Simulation summary

1. Cu2CdO4 in I41/a, temperature: 900, bands: hse06, carriers: electrons, doping: 19: strained cells' levels (r2SCAN, without spin-orbit coupling) electron deformation potential 1.5 eV
2. (110)-oriented Zn9Co4 surface in I-43m: r²SCAN γ_surf 1.33 J/m²
3. Y2Mn2O7 in Fd-3m: r2SCAN+U largest atom-resolved magnetic moment 2.71 μB, magnetization 0.57 T, min(E_non-FM) − EFM 5 meV per magnetic atom [experimental value: saturation moment per atom 0.4818 μB (powder, 5 K, magnetization versus field)]
4. (211)-oriented titania-OI surface in Pbca: r²SCAN γ_surf 0.96 J/m² [experimental value: TiO2 (brookite, Pbca): mean surface energy 1 J/m² (calorimetry)]
5. (100)-oriented ordered ZnGe0.5Si0.5N2 surface in I-4: r²SCAN γ_surf 3.33 J/m²
6. LiC5 in Cmmm, spin-orbit: if heavy: linear response in r2SCAN EPC constant λ 0.38
7. WV2O8 in Cmm2: r2SCAN+rVV10 volume per atom 12.7 A^3/atom
8. TaZrLaSrO4N2 in P21: HSE06 formation enthalpy -2.72 eV atom⁻¹